DFT results

formula  space group  case  theory  volume [Å³ per atom]  measured
LAO  I4/mcm  2 GPa  DFT (PBEsol)  10.7  LaAlO3 (Pm-3m) at ambient pressure: volume 11.08 Å³/atom (diffraction)
Ga2Al2As3Bi  Pm  +1.5% isotropic strain within the (001) plane  DFT (PBE)  26.6  -
In2GaYN4  Pm  1.5 GPa  MACE-MPA-0 (machine-learned potential)  15.3  -
Y6ScAlN8  C2/m  -1% uniaxial strain along [001]  DFT (PBEsol)  13.1  -
InAl2GaS6  R3  -  DFT-LDA  18.0  -
HgZnS2  P3m1  -3.6% isotropic strain within the (0001) plane  PET-OMat-S+D3(BJ) (machine-learned potential)  21.5  -
MgNiZn  Imma  3 GPa  DFT (PBEsol)  13.7  -
rhombohedral antimony  -  -1.2% isotropic strain within the (0001) plane  r2SCAN meta-GGA  31.2  unstrained Sb (R-3m): volume 30.21 Å³/atom (299 K, diffraction)